First-principles data

crystal, space group, system, functional, remark, calculated electronic band gap [eV], measured
BaSrTi2O6, #38, -1.2% (001) biaxial strain, hybrid DFT (HSE06), -, 3.51, "BaSrTi2O6 (alloy, Pm-3m): band gap 3.46 eV (film, optical absorption edge)"
Ge2TiO6, #139, in the unit cell of Hf2TiO6, DFT-PBE, -, 0.00, -
SrSc2SnO6, #155, -, r2SCANh, -, 2.48, -
cubic Rb2MnF6, -, "+1.6% (111) biaxial strain, out-of-plane dimension fixed", AM05, -, 2.42, -
B6Sb, R-3m, -, PBE0@PBE, -, 3.53, -
Ba2ScNbO6, #123, uniaxial [110] strain of +1%, DFT (LDA), -, 0.54, -
cubic GaSb, -, uniaxial [111] strain of +2%, DFT-PBEsol, -, 0.00, unstrained GaSb (F-43m): band gap 0.73 eV (298 K)
HfMoN, I-4m2, -, DFT (r2SCAN), -, 0.00, -
AgBiPCl, Pmn21, -, rev-vdW-DF2, -, 0.66, -
Cu4Mg4AsP3, P-43m, -, DFT-PBEsol, -, 0.46, -
GeSi3, #156, at a pressure of 1.5 GPa, WC, doubtful: the gap is so narrow that the bands may be crossed or inverted, 0.11, -
Pt2Mo-type VNi2, #71, uniaxial [010] strain of -2%, optB88-vdW, -, 0.00, -
Sb2Te3, -, 2D form, hybrid DFT (HSE06), -, 1.04, -
trigonal Te, P3121, -0.75% biaxial strain in the (10-10) plane, GW (G0W0 from PBE), -, 0.50, unstrained Te (P3121): band gap 0.34 eV (298 K)
Sr2TiSnO6, #225, -, HSE06+D3(BJ), -, 4.90, -
InGa2AlO6, #146, -, HSE06@PBE, -, 4.37, -
Ti3C2Ta, #194, -, DFT (LDA), -, 0.00, -
Pt2GeSi, Pmma, -, DFT-PBE, -, 0.00, -
TaNbSb2O10, #6, -0.75% (100) biaxial strain, DFT-PBE, -, 1.24, -
cubic CdTe, -, +1.5% (001) biaxial strain, DFT (LDA), -, 0.57, unstrained CdTe (F-43m): band gap 1.44 eV
Al8P3As5, #6, -, HSE06@PBE, -, 1.96, -
InBiPI, -, 2D form, hybrid DFT (HSE06), doubtful: the gap is so narrow that the bands may be crossed or inverted, 0.06, -
Ga5AlP6, #8, -2% (001) biaxial strain, GLLB-SC, -, 2.29, -
WSn3Te8, #187, -, hybrid DFT (HSE06), -, 0.00, -